Computed values

We ran WC on the rhombohedral GaBSb2 (11-20) surface in No. 160 (film 6.0 angstroms in thickness) and found that its work function is 3.96 eV.
When a freestanding sheet of tetragonal ZrSiTe in No. 129 (2-layer) is calculated with r2SCAN+D3(BJ) (remark: doubtful), the work function is 4.84 eV.
When a N_S center (site 3 of 4) in rhombohedral Al2Zn3S6 in No. 146 (on 1 of 18 sublattice sites) is calculated with MACE-MPA-0 (machine-learned potential), the substitution energy is 2.84 eV.
We ran DFT (PBE) on the hexagonal Na9Ba (11-20) surface in No. 187 (film 3.9 angstroms in thickness) and found that its calculated band-gap energy is 0.00 eV.
When a Si_As center in rock-salt AlAs in No. 225 (on 1 of 27 sublattice sites) is calculated with r2SCAN meta-GGA, the a-axis length is 5.258 Å, the average of the 6 shortest interatomic distances from the doping site is 2.631 Å and the volumetric strain based on volume per atom is 0.027 %.
We ran DFT (PBE) on rhombohedral TiMg2GeO6 in No. 146 and found that its V/N is 10.3 Å3/atom.
We ran DFT (PBEsol) on the tetragonal FeMnVTi (110) surface in No. 99 (film 6.1 angstroms in thickness) (remark: doubtful) and found that its work function is 4.67 eV.
We ran DFT (PBEsol) on a (001) film of LuS (about 11 Å thick, with Y for the outermost Lu) and found that its work function is 2.51 eV.
We ran DFT (PBEsol) on the (001) surface of stishovite (SiO2) in P42/mnm (4.0 Å film) and found that its surface energy γ is 3.16 J/m^2. Measurements on SiO2 (amorphous) find a mean surface energy of 0.259 J/m² (296 K, heat of solution).
When a sheet of In2BrCl is calculated with BLYP (remark: doubtful), the ionization potential (IP) is 4.84 eV.
When the orthorhombic BaCsI3 (100) surface in No. 62 (film 9.1 angstroms in thickness) is calculated with HSE06@PBE, the calculated band-gap energy is 4.62 eV.
When a freestanding sheet of alpha-GeSe (3-layer) is calculated with HSE06@PBE, the calculated lowest direct bandgap is 1.389 eV. In experiments on GeSe (Pnma), the smallest direct gap is 1.52 eV (nanostructure, 4 layers, diffuse reflectance).
When the (010) surface of IrAl3 in C2/m (8.7 Å film) is calculated with DFT (PBEsol), the density of electronic states g(E) within roughly 0.2 eV on either side of the Fermi level is 0.453 states/eV per atom.
We ran HSE06 hybrid DFT on cubic ordered KI0.75Cl0.25 in No. 221 and found that its calculated widest gap in the density of states around E_F is 5.095 eV and its calculated HOMO-LUMO gap is 5.095 eV.
When trigonal ordered ZnS0.5Se0.5 in No. 156 is calculated with DFT (PBE), the calculated band-gap energy is 1.39 eV.
When the B1 TiC (110) surface (film 9.2 angstroms in thickness) is calculated with DFT (PBE), the density of electronic states g(E) within roughly 0.2 eV on either side of the Fermi level is 0.372 states/eV per atom.
When the orthorhombic NbTa3TiC5 (010) surface in No. 44 (film 8.9 angstroms in thickness) is calculated with DFT (PBE), the average nearest-neighbour interatomic distance is 2.137 Å, the extent of the slab's atomic coordinates along the surface normal is 6.796 Å and the shortest interatomic distance d_min is 2.048 Å.
When the orthorhombic Pd3Pt2 (001) surface in No. 71 (film 20.9 angstroms in thickness) is calculated with DFT (PBE), the work function is 4.90 eV.
When trigonal MoVN2 in No. 164 is calculated with DFT (PBEsol), the density of electronic states g(E) within roughly 0.2 eV on either side of the Fermi level is 0.467 states/eV per atom and the average band velocity magnitude at E_F is 4.948 10⁵ m/s.
We ran CHGNet 0.3.0 (machine-learned potential) on the tetragonal Pt8Ti (001) surface in No. 139 (film 3.9 angstroms in thickness) and found that its surface energy γ is 1.33 J/m^2.
When a freestanding sheet of O1-NiO2 in No. 164 (2-layer) is calculated with HSEsol, the calculated lowest direct bandgap is 2.820 eV.
When orthorhombic PtCoGeSi in No. 26 is calculated with DFT (PBEsol), the formation energy is -0.55 eV/atom.
We ran r2SCAN meta-GGA on the (001) surface of Ag2CO3 in P21/m (9.8 Å film) and found that its ionization potential (IP) is 6.40 eV.
We ran PBE+D3(BJ) on a freestanding sheet of monoclinic PtTaAs2Br2 in No. 6 (2-layer) and found that its density of electronic states g(E) within roughly 0.2 eV on either side of the Fermi level is 0.523 states/eV per atom.
When the cubic ordered Ta0.5Nb0.5 (110) surface in No. 221 (film 11.6 angstroms in thickness) is calculated with RPBE (remark: doubtful: it includes the strain energy of another functional's geometry), the surface energy γ is 2.07 J/m^2.
We ran DFT-LDA on Ta2NbSi6 in C222 (remark: doubtful: it includes the strain energy of another functional's geometry) and found that its formation energy is -0.59 eV/atom.
When monoclinic In3Se2S in No. 8 is calculated with PBE+D3(BJ), the formation energy is -0.53 eV/atom.
We ran HSE06@PBE on the tetragonal TaAlO4 (110) surface in No. 109 (film 4.6 angstroms in thickness) and found that its ionization potential (IP) is 9.28 eV.
When trigonal Zr2HfN3 in No. 164 is calculated with MACE-MPA-0 (machine-learned potential), the modulus of rigidity (Hill average) is 129.3 GPa, the Young's modulus E in the Hill approximation is 332.5 GPa, the elastic stiffness coefficient c11 is 422.7 GPa, the elastic stiffness coefficient c12 is 163.6 GPa, the elastic stiffness coefficient c13 is 189.6 GPa and the elastic stiffness coefficient c33 is 396.4 GPa.
When the tetragonal SnAuCu (001) surface in No. 139 (film 12.8 angstroms in thickness) is calculated with PET-OMat-S (machine-learned potential), the surface energy γ is 0.63 J/m^2.
We ran HSE06@PBE on the chalcopyrite GaAgS2 (110) surface (film 6.1 angstroms in thickness) and found that its conduction band minimum below the vacuum level is 3.72 eV.
We ran TPSS on hexagonal NiCo3YB in No. 191 (remark: doubtful: it includes the strain energy of another functional's geometry) and found that its formation energy is -0.31 eV/atom.